{"formula": "monoclinic ZrTiN2O", "sg": "C2/m", "xc": "HSE06", "remark": "doubtful: the cell and its end members may not have kept one structure", "energy of mixing from Ti2N2O and Zr2N2O in the C2/m structure [meV/atom]": -39.68}
{"formula": "cubic Laves phase YbCo2", "case": "+3% biaxial strain in the (001) plane, other dimensions held", "xc": "PBEsol", "net moment [μB per atom]": 0.9}
{"formula": "β-iron monoboride", "xc": "PBEsol+DMFT", "largest lasting moment of a d shell in the paramagnet [μB]": 0.915, "largest instantaneous moment of a d shell [μB]": 1.911, "mass enhancement of the quasiparticles": 2.311}
{"formula": "triclinic Au2Tl2I3Br5", "sg": "P1", "case": "+3% biaxial strain in the (001) plane", "xc": "rVV10", "energy relative to the unstrained cell [meV/atom]": 4.068, "mean in-plane stress, positive in tension [GPa]": 0.556}
{"formula": "rhombohedral BaIn2PbCl6", "sg": "R3", "xc": "HSE06", "elastic constant C13 [GPa]": 9.86, "elastic constant C33 [GPa]": 12.51, "elastic constant C44 [GPa]": 6.07, "Poisson's ratio (Hill average)": 0.351, "longitudinal speed of sound in a polycrystal [km/s]": 2.266, "transverse speed of sound in a polycrystal [km/s]": 1.087}
{"formula": "Mo2VN3", "sg": "Amm2", "xc": "PBEsol", "resistivity at 300 K [μΩ cm]": 17}
{"formula": "InAlP2", "sg": "P-4m2", "case": "+3% biaxial strain in the (001) plane, other dimensions held", "xc": "evGW0@PBEsol", "calculated band gap [eV]": 2.2, "experiment": "In0.5Al0.5P (zincblende random alloy, F-43m): smallest direct gap 2.6 eV (film, low-temperature optical absorption)"}
{"formula": "tetragonal NaRbSeO4", "sg": "I-4", "xc": "r2SCAN", "volume [Å³ per atom]": 22}
{"formula": "rhombohedral Pb3CdS2Se2", "sg": "R3m", "case": "+3.6% shear strain between [11-20] and [1-100]", "xc": "HSE06", "mean distance to the nearest neighbour [Å]": 2.865, "shortest distance from Pb to its first shell of neighbours [Å]": 2.864, "longest distance from Pb to its first shell of neighbours [Å]": 3.112}
{"formula": "rhombohedral BaAg4Sb2", "sg": "R-3m", "xc": "MACE-MPA-0 (machine-learned potential)", "lowest optical phonon at the zone centre (negative if imaginary) [cm⁻¹]": 37.34}
{"formula": "tetragonal TiVPd2Si4", "sg": "P4/mmm", "xc": "r2SCAN", "volume [Å³ per atom]": 14}
{"formula": "tetragonal Ba2HfS2Se2", "sg": "I4/mmm", "case": "-1.2% biaxial strain in the (001) plane", "xc": "HSE06", "remark": "without LO-TO splitting", "top optical phonon [cm⁻¹]": 372}
{"formula": "trigonal Ga6NP2As3", "sg": "P3m1", "xc": "r2SCAN", "lowest optical phonon at the zone centre (negative if imaginary) [cm⁻¹]": 43.78}
{"formula": "tetragonal MnCoZn4", "sg": "P4/mmm", "case": "-3% uniaxial strain along [100], other dimensions held", "xc": "PBEsol", "lowest optical phonon at the zone centre (negative if imaginary) [cm⁻¹]": 94.50}
{"formula": "trigonal Ga4N3As", "sg": "P3m1", "case": "+1.5% biaxial strain in the (10-10) plane", "xc": "MS-PBEl", "density of states within about 0.2 eV of the Fermi level [states/eV per atom]": 0.100}
{"formula": "orthorhombic Ta2WSi6", "sg": "C222", "xc": "PBEsol", "bulk modulus [GPa]": 208}
{"formula": "trigonal MgBi2O6", "sg": "P-31m", "xc": "EV93", "remark": "doubtful", "mean electronic relative permittivity": 5.304, "long-wavelength refractive index (mean over directions)": 2.303}
{"formula": "monoclinic MgZnPbSnS4", "sg": "P2/m", "case": "-1.2% uniaxial strain along [010]", "xc": "r2SCAN", "energy relative to the unstrained cell [meV/atom]": 0.658, "uniaxial stress, positive in tension [GPa]": -0.843}
{"formula": "orthorhombic Au2SiS3", "sg": "Cmc2_1", "xc": "LDA", "remark": "doubtful: it relaxed to a cell whose proportions differ from the given one's by over 8%", "calculated smallest direct gap [eV]": 1.164}
{"formula": "MgY2S3", "sg": "P-3m1", "xc": "SevenNet-l3i5 (machine-learned potential)", "remark": "without LO-TO splitting", "top optical phonon [cm⁻¹]": 297}
{"formula": "monoclinic ScSbO4", "sg": "P2/c", "xc": "PBEsol", "bulk modulus [GPa]": 172}
{"formula": "tetragonal TiNb2Mo5", "sg": "I4/mmm", "xc": "PET-OMAD-S (machine-learned potential)", "lowest optical phonon at the zone centre (negative if imaginary) [cm⁻¹]": 162.9}
{"formula": "orthorhombic HfVW2", "sg": "Cmmm", "xc": "HSEsol", "density of states within about 0.2 eV of the Fermi level [states/eV per atom]": 0.759, "mean Fermi velocity [10⁵ m/s]": 4.703}
{"formula": "Ni3InSn2", "sg": "P6/mmm", "case": "+3% biaxial strain in the (0001) plane", "xc": "HSE06", "volume [Å³ per atom]": 18}